Simulation summary

Formula, Space group, Case, Functional, Heat of formation [eV/atom], experiment
caesium sulfide, "Pbca, #61", -, DFT (r2SCAN), -1.19, "Cs2S (Pnma): formation enthalpy -359.8 kJ/mol (298.15 K, National Bureau of Standards evaluated thermochemical table)"
LiSrBi, "Pnma, #62", -, DFT-PBE, -0.85, -
RbK5O3, "P4/nmm, #129", -, DFT (r2SCAN), -1.14, -
lead(II) iodide, "Cmmm, #65", -, DFT-PBE, -0.60, PbI2 (P-3m1): formation enthalpy -42 kcal/mol (298 K)
ZnBeSi2O6, C2, -, DFT (r2SCAN), -2.72, -
MnV2N3, "P-62m, #189", -, DFT (r2SCAN), -0.98, -
LaMg3Sb3, "P6_3/mmc, #194", -, r²SCAN+rVV10, -0.77, -
Ag2HgGeTe4, "I-4, #82", -, r²SCAN+rVV10, -0.09, -
Li5Si, "P6/mmm, #191", -, hybrid DFT (HSE06), -0.18, -
KBaYCl6, "P-31c, #163", -, DFT-PBE, -2.36, -
LiCuSe, "P6_3/mmc, #194", -, HSE06+D3, -0.79, -
lithium chlorite, "P4_2/ncm, #138", -, DFT (r2SCAN), -0.79, -
beryllium carbonate, "P2_1, #4", -, hybrid DFT (HSE06), -1.88, BeCO3 (phase not stated): formation enthalpy -1024 kJ/mol
TlAsO2, "Cc, #9", -, r²SCAN+rVV10, -1.16, -
Bi2Al2V2O9, "Pbam, #55", -, DFT (r2SCAN), -2.43, -
PaO2H, "Fm-3m, #225", -, DFT (r2SCAN), -2.70, -
HfCoAs, "Pnma, #62", -, DFT (r2SCAN), -0.77, -
AgBaTeF, P4/nmm, -, DFT-PBE, -1.98, -
Fe3Cr2O6, "P-1, #2", -, r²SCAN+U, -1.80, -
KAlS2, C2/c, no spin, DFT-PBE, -1.30, -
Ba2CrMn3P4, "P4_2/mcm, #132", -, r²SCAN+rVV10, -0.99, -
TbWB4, "Cmmm, #65", -, DFT-PBE, -0.58, -
Zr6CoIn2, "P-62m, #189", -, DFT (r2SCAN), -0.30, -
Sc2ZnAl3, P63/mmc, -, DFT (r2SCAN), -0.49, -
TmPt2Al, "Fm-3m, #225", -, DFT-PBE, -1.05, -
MgAl2O4, Pmma, -, DFT (r2SCAN), -3.22, "MgAl2O4 (spinel, Fd-3m): formation enthalpy -2299.9 kJ/mol, or -3.4053 eV/atom"
aluminum oxide, "Pbcn, #60", -, DFT-PBE, -2.88, "Al2O3 (corundum, R-3c): formation enthalpy -1675 kJ/mol"
InSnTe, "P-3m1, #164", -, r²SCAN+rVV10, -0.28, -
LiSbO3, R-3, -, DFT-PBE, -1.63, -
SrZnIn, "P6_3/mmc, #194", -, DFT (r2SCAN), -0.42, -
Au3O2(CO3), "P-1, #2", -, r²SCAN+rVV10, -0.49, -
VNi2Be, "P4/mmm, #123", -, DFT (r2SCAN), -0.34, -